Computed values

According to HSE06 with spin-orbit coupling, γ-Ag2WO4 (Fd-3m) (on the r2SCAN structure) has a calculated lowest direct bandgap of 3.22 eV. When Ag2WO4 (Fd-3m) is measured, the band gap is 3.21 eV (powder, diffuse reflectance).